DFT results

Task: estimate the MACE-MPA-0+D3(BJ) (machine-learned potential) result for an atomically thin sheet of MgO<sub>8</sub>Sn<sub>6</sub>Zn.
Answer: E<sub>form</sub> -1.4 eV per atom

Task: estimate the PBE+D3(BJ) result for Al<sub>6</sub>Ga<sub>2</sub>P<sub>7</sub>Sb in Cm, #8.
Answer: E<sub>form</sub> -0.4 eV per atom

Task: estimate the PET-OMAD-S (machine-learned potential) result for HfSi<sub>6</sub>Ta<sub>2</sub> in C222, #21.
Answer: E<sub>form</sub> -0.6 eV per atom

Q: What does SevenNet-0 (machine-learned potential) give for CsF<sub>6</sub>TiTl in P3m1, #156?
A: The E<sub>form</sub> is -3.0 eV per atom.

Q: What does revPBE give for Sc2In4AlGaN8 in Amm2 (remark: doubtful: it includes the strain energy of another functional's geometry)?
A: The E<sub>form</sub> is -0.2 eV per atom.

Q: What does MACE-MPA-0 (machine-learned potential) give for BaO<sub>6</sub>Ru<sub>2</sub>Sr in Imm2, #44?
A: The E<sub>form</sub> is -1.9 eV per atom.

Q: What does PBE+D3(BJ) give for NbO<sub>4</sub>W in Cm, #8?
A: The E<sub>form</sub> is -2.1 eV per atom.

Q: What does DFT (PBEsol) give for AlGa<sub>4</sub>Sb<sub>5</sub> in R3m, #160 (remark: doubtful: it includes the strain energy of another functional's geometry)?
A: The E<sub>form</sub> is -0.1 eV per atom.

Q: What does DFT-LDA give for tetragonal F<sub>2</sub>Zn?
A: The E<sub>form</sub> is -2.6 eV per atom.
In the lab, it shows a formation enthalpy of -764.4 kJ/mol (298 K, fluorine bomb calorimetry).

Q: What does r2SCAN+D3(BJ) give for a sheet of BiSbSe3 in R3m (1 layer)?
A: The E<sub>form</sub> is -0.3 eV per atom.

Task: estimate the PET-OMat-S (machine-learned potential) result for ClCsITl in P4mm, #99.
Answer: E<sub>form</sub> -1.4 eV per atom

Task: estimate the DFT (PBEsol) result for HfO<sub>8</sub>SiTi<sub>2</sub> in Pm, #6.
Answer: E<sub>form</sub> -3.0 eV per atom

Task: estimate the PET-OMAD-S (machine-learned potential) result for GeSi in Pmma, #51.
Answer: E<sub>form</sub> 0.0 eV per atom

Task: estimate the MACE-MPA-0 (machine-learned potential) result for O<sub>3</sub>S<sub>3</sub>Y<sub>4</sub> in Pm, #6.
Answer: E<sub>form</sub> -2.8 eV per atom

Task: estimate the DFT-LDA result for zinc blende BP.
Answer: E<sub>form</sub> -0.5 eV per atom
Measurements on it find a formation enthalpy of -29 kcal/mol, or -0.629 eV/atom (cubic, 295 K, from violet phosphorus).

Q: What does DFT (PBE) give for a sheet of Bi3Sb3Se8S?
A: The E<sub>form</sub> is -0.3 eV per atom.

Task: estimate the optB88-vdW result for a sheet of WMoTe4.
Answer: E<sub>form</sub> -0.1 eV per atom

Q: What does DFT (PBE) give for CuSe2 in Pnnm (remark: doubtful: it includes the strain energy of another functional's geometry)?
A: The E<sub>form</sub> is -0.1 eV per atom.
As measured, it has a formation enthalpy of -43.1 kJ/mol (at 298 K, by calorimetry).

Task: estimate the DFT (PBE) result for Pb<sub>5</sub>S<sub>2</sub>Se<sub>2</sub>Te in R-3m, #166 (remark: doubtful: it includes the strain energy of another functional's geometry).
Answer: E<sub>form</sub> -0.5 eV per atom

Q: What does DFT (PBEsol) give for O<sub>8</sub>ScTa<sub>2</sub>Y in P1, #1?
A: The E<sub>form</sub> is -3.3 eV per atom.

Q: What does DFT (PBE) give for AuGaSc in P6<sub>3</sub>mc, #186?
A: The E<sub>form</sub> is -0.7 eV per atom.

Task: estimate the MS2 result for GeTiSn2O8 in R3m (remark: doubtful: it includes the strain energy of another functional's geometry).
Answer: E<sub>form</sub> -1.8 eV per atom

Task: estimate the DFT (PBE) result for a sheet of HfZrS2TeSe.
Answer: E<sub>form</sub> -1.3 eV per atom

Task: estimate the r2SCAN meta-GGA result for Cd<sub>2</sub>Te<sub>3</sub>Zn in Imm2, #44.
Answer: E<sub>form</sub> -0.6 eV per atom